Simulation summary

When NiAu2Cu5 in Pmmm is calculated with PET-OMat-S (machine-learned potential), the Hill-averaged shear modulus GH is 42.92 GPa, the VRH Young's modulus is 117.3 GPa, the Poisson's ratio (Hill) is 0.366, the polycrystalline P-wave velocity is 4.122 km s⁻¹, the transverse sound velocity vt of the polycrystalline aggregate is 1.893 km s⁻¹ and the Debye temperature from elastic constants is 267.7 K.
We ran TASK on R-Nb2O5 (+1% biaxial strain in the (010) plane) and found that its hole effective mass (harmonic mean over directions) is 2.025 m0.
We ran GGA-PBEsol on Ca3Ag2Zn2P4 in P-3m1 and found that its formation enthalpy is -0.72 eV/atom.
We ran PET-OMat-S (machine-learned potential) on Ga2Al5As2Sb5 in R3m and found that its lowest q = 0 optical phonon frequency ν_opt (minus sign if imaginary) is 29.03 cm⁻¹.
Measurements on BaSi2 (Pnma) find a = 8.92, b = 6.75, c = 11.57 Å (diffraction, on the paper's own axes). Measurements on BaSi2 (orthorhombic BaSi2 type, Pnma) at ambient pressure find a density of 3.68 g/cm³. When orthorhombic BaSi2 (at 8 GPa) is calculated with r²SCAN, the a is 8.466 Å, the lattice parameter b is 6.417 Å, the cell parameter along the c axis is 11.00 Å, the theoretical density is 4.301 g/cc, the average nearest-neighbor distance is 2.647 Å and the shortest center-to-vertex distance in the Ba coordination polyhedron is 3.222 Å.
We ran SevenNet-l3i5 (machine-learned potential) on Ag2SbGaSe4 in Fmm2 and found that its average volume per atom is 28.5 Å3/atom.
When InBiSe2 in R3m (+1.5% uniaxial strain along [1-100], other dimensions held) is calculated with TASK, the average electron effective mass is 0.30 m0.
We ran GGA-PBEsol on Pt2NiCoAl6 in P3m1 and found that its formation enthalpy is -0.75 eV/atom.
We ran r²SCAN on Sr3V2O8 in R-3m (+1.5% uniaxial strain along [1-100], other dimensions held) (remark: doubtful) and found that its hole effective mass (harmonic mean over directions) is 2.158 m0.
When Pd7In in I4/mmm (at 7.5 GPa) is calculated with GFN1-xTB (tight binding), the average volume per atom is 15.1 Å3/atom.
When In2AlP2As in P3m1 (+0.8% biaxial strain in the (0001) plane) is calculated with LAK, the hole effective mass (harmonic mean over directions) is 0.264 m0.
When TiCo4Ga3 in I4/mmm (at 9 GPa) is calculated with PBEsol+DMFT, the maximum dynamically screened moment of a d shell in the paramagnetic state is 0.251 μB, the largest instantaneous d-shell moment m_inst is 1.575 μB and the quasiparticle mass renormalization is 1.523.
When Ca3HfTiO7 in I4mm (at 16 GPa) is calculated with r²SCAN, the hole effective mass (harmonic mean over directions) is 1.305 m0.
We ran GGA-PBEsol on Ti4CoCu8Al3 in P4/mmm and found that its C13 is 134.2 GPa, its C33 is 177.2 GPa, its C44 is 106.3 GPa, its largest on-site spin moment is 1.279 μB, its Poisson's ratio (Hill) is 0.325 and its polycrystalline P-wave velocity is 5.756 km s⁻¹.
When Lu3ScSb4 in Pm-3m (+3% uniaxial strain along [111]) is calculated with rMS-RPBEl (remark: doubtful), the ΔE vs. the undeformed cell is 5.200 meV/atom.
We ran GGA-PBEsol on Rb2NaMnH6 in P-3m1 and found that its formation enthalpy is -0.15 eV/atom.